Simulation summary

rhombohedral BaCeO3 (R-3c)
functional: r2SCAN meta-GGA
volume: 17.2 Å³ per atom
experiment: volume 17.32 Å³/atom (diffraction)

MgFeSn₄ intermetallic (No. 97)
functional: DFT (PBEsol)
largest atomic moment: 2.11 μB
magnetisation: 0.17 T
size of the spin polarisation at Fermi level: 19 %
lead of parallel spins over the best other order: 39 meV per magnetic atom

vanadium fluoride (V₂F₅) (No. 15)
functional: r2SCAN+U
largest atomic moment: 2.19 μB
magnetisation: 0.66 T
lead of parallel spins over the best other order: 2 meV per magnetic atom

lanthanum magnesium beryllium hydride (LaMgBeH₇) (No. 1)
functional: r2SCAN meta-GGA
formation energy: -0.35 eV per atom

InNb(PO₄)₂ (No. 12)
functional: r2SCAN meta-GGA
volume: 15.7 Å³ per atom

lithium barium copper selenide (Li₃BaCuSe₃) (No. 160)
functional: HSE06 hybrid DFT
theoretical band gap: 2.35 eV

indium antimonide-I
functional: r2SCAN meta-GGA
volume: 35.2 Å³ per atom
experiment: volume 33.98 Å³/atom (diffraction)

InGa₃O₃N₂ (No. 186)
functional: r2SCAN meta-GGA
shear modulus: 89 GPa
Young's modulus: 230 GPa

gallium aluminum telluride (GaAlTe₂) (No. 8)
functional: r2SCAN+D4
volume: 31.3 Å³ per atom

titanium dioxide (TiO₂) (No. 74)
functional: HSE06 hybrid DFT
magnetic moment: 0.00 μB per atom

BiCdO₂Br (No. 63)
functional: r2SCAN meta-GGA
theoretical least direct gap: 2.28 eV

Ho₃Al₂ intermetallic (No. 136)
functional: DFT (PBE)
shear modulus: 34.5 GPa
Young's modulus: 87 GPa

AuGa2Bi (P-3m1)
functional: DFT (PBE)
density: 9.48 g/cm³
energy above competing phases: 82 meV/atom
cohesive energy: 2.80 eV/atom
states at Fermi level: 0.46 per eV per atom

GdSb2O4I (P4/mmm)
functional: r2SCAN meta-GGA
density: 6.96 g/cm³
energy above competing phases: 26 meV/atom
cohesive energy: 4.73 eV/atom

rubidium gold iodide (RbAuI₃) (No. 12)
functional: r2SCAN+rVV10
volume: 39.8 Å³ per atom
experiment: volume 40.85 Å³/atom (295 K, diffraction)

barium beryllium zinc arsenide (BaBeZnAs₂) (No. 129)
functional: r2SCAN meta-GGA
density: 5.60 g/cm³
energy above competing phases: 30 meV/atom
cohesive energy: 3.39 eV/atom